| Formula | Symmetry | Case | Method | Remark | Result | experiment |
|---|---|---|---|---|---|---|
| Sr2HfSnO6 | I4/m | - | HSE06@PBE | - | calculated minimum direct energy gap 6.008 eV | - |
| Sb2S3 | - | sheet, -0.8% uniaxial strain along a shortest lattice vector | GGA-PBE | - | calculated band gap E$_g$ 0.71 eV | - |
| ScAlO$_3$ | Cm | +2% isotropic strain within the (100) plane | rigid-ion Morse (force field) | - | volume per atom 11.1 A^3/atom | unstrained ScAlO3 (Pnma): volume = 9.30 Å³/atom (293 K, diffraction) |
| AgNiAsCl | R3m | under 5 GPa | GGA-PBEsol | - | lattice parameter along the a axis 3.167 Å; length of lattice vector c 22.55 Å; density ρ 7.042 g/cm3; avg. NN distance r$_{NN}$ 2.366 Å; min. As–1NN distance 2.292 Å; distance from arsenic to the furthest atom in its first coordination sphere 2.440 Å | - |
| Ag$_2$CuSn | Pm | -1.2% isotropic strain within the (001) plane | GGA-PBEsol | doubtful | strain-induced change in total energy 1.418 meV/atom | - |
| CuV$_2$O$_6$ | P$\bar{1}$ | -1.5% isotropic strain within the (010) plane | GGA-PBE | - | highest spin magnetic moment among all atomic sites 0.677 μB | CuV2O6 (P-1): ordered moment = 0.72 μB (for Cu, assuming one of two possible magnetic structures, extrapolated to 0 K, by neutron diffraction, on a powder) |
| LuGdO$_3$ | P3m1 | - | MACE-MPA-0 (machine-learned potential) | - | softest optical mode frequency at q = 0 (negative if unstable) 91.15 cm^-1 | - |
| PdIn$_3$ | Immm | - | r2SCAN+rVV10 | doubtful: it includes the strain energy of another functional's geometry | formation energy from the elements -0.29 eV per atom | - |
| Pb2SSe | R-3m | -1.5% biaxial strain in the (0001) plane | GGA-PBE | - | lattice strain Δd/d$_0$ of the (0001) planes 1.504 % | - |
| FeNiF$_4$ | Cmmm | - | revPBE | - | formation energy from the elements -1.88 eV per atom | - |
| NiPS3 | C2/m | +0.5% biaxial strain in the (001) plane | SCAN | - | net magnetic moment μ 0.00 μB per atom | - |
| Ru3Ni | Immm | at 3 GPa | GGA-PBEsol | - | calculated band gap E$_g$ 0.00 eV | - |
| InVS2Se2 | P-6m2 | - | GGA-PBE | - | mean density of states in a window of roughly ±0.2 eV centred on E$_F$ 0.645 states/eV per atom; DOS spin polarization near E$_F$ -36.79 %; highest spin magnetic moment among all atomic sites 0.593 μB | - |
| PbFCl-type PbFBr | - | using the PbFCl cell parameters | GGA-PBEsol | - | avg. NN distance r$_{NN}$ 2.693 Å; average Br-site bond length (13 nearest neighbors) 3.291 Å | - |
| W2V2S5Te3 | No. 8 | - | rev-vdW-DF2 | - | mean density of states in a window of roughly ±0.4 eV centred on E$_F$ 0.453 states/eV per atom | - |
| Ti2CoNi3Si6 | Amm2 | +3% uniaxial strain along [001] | RPBE | - | mean density of states in a window of roughly ±0.4 eV centred on E$_F$ 0.328 states/eV per atom | - |
| Ca$_3$SiSe | Imma | - | GGA-PBEsol | without LO-TO splitting | top zone-centre optical mode 286 cm^-1 | - |
| MoNb$_2$CN$_2$ | P$\bar{6}$m2 | - | GGA-PBEsol | - | volume per atom 10.6 A^3/atom | - |
| MnFe$_2$Pd$_3$ | P4/mmm | [001]–[100] shear strain: +1.5% | WC | - | net magnetic moment μ 1.83 μB per atom | - |
| In2AlBi3 | P3m1 | - | SevenNet-0 (machine-learned potential) | - | formation energy from the elements 0.04 eV per atom | - |
| Ca$_2$Mn$_3$O$_5$ | Cmmm | - | r²SCAN | - | net magnetic moment μ 1.24 μB per atom | - |
| NaCuLu2O4 | I-4m2 | - | MACE-MPA-0 (machine-learned potential) | - | softest optical mode frequency at q = 0 (negative if unstable) 55.02 cm^-1 | - |
| Cs$_2$O | R$\bar{3}$m | (0001)-plane biaxial strain: -3%, cell clamped out of plane | PET-OMat-S (machine-learned potential) | - | strain-induced change in total energy 5.366 meV/atom; half-trace of the in-plane stress tensor (compression negative) -0.782 GPa | - |
| Fe$_3$NiSi | P2$_1$3 | - | GGA-PBE | - | net magnetic moment μ 1.38 μB per atom | - |